When fct PtFe is calculated with r2SCAN, the net moment is 1.78 μB per atom. In experiments on it, the net moment is 1.7 μB/atom.
We ran PBEsol on RuPbTeO₆ (P312, no. 149) (pressurized to 5 GPa) and found that its net moment is 0.22 μB per atom.
We ran HSE06 on Mn₃Cd₃Se₄Te₂ (P3m1, no. 156) (at the lattice parameters of Mg₃Mn₃Se₄Te₂) and found that its net moment is 1.25 μB per atom.
We ran PBEsol on SnRu₂Mn (R3̄m, no. 166) (at the lattice parameters of MnRu₂Ga) and found that its net moment is 0.00 μB per atom.
When FeMgF₆ (R3̄, no. 148) (+2.4% (0001) biaxial strain) is calculated with r2SCAN+rVV10, the net moment is 0.50 μB per atom.
We ran PBEsol+SOC on Co6ZnGaPb4 (P6/mmm) (remark: doubtful) and found that its net moment is 0.31 μB per atom.
When RuMn₂C₆As₆ (P3̄1m, no. 162) is calculated with r2SCAN+SOC, the net moment is 0.67 μB per atom.
We ran HSE06 on PtIrNiV (Pmmm, no. 47) and found that its net moment is 0.55 μB per atom.
We ran r2SCAN+D3(BJ) on VCa₂O₃ (Immm, no. 71) and found that its net moment is 0.00 μB per atom.
We ran AM05 on Co₂Nb (Immm, no. 71) and found that its net moment is 0.49 μB per atom.
We ran LDA on L10 FeNi (P4/mmm, no. 123) (ε_[100] = +1.5%, uniaxial) and found that its net moment is 1.46 μB per atom. When unstrained Fe0.5Ni0.5 (alloy, Fm-3m) is measured, the saturation moment per atom is 1.65 μB (magnetisation).
When MgNiO2 (I41/amd) (+2% biaxial strain in the (001) plane) is calculated with r2SCAN (remark: not the ground state), the net moment is 0.50 μB per atom.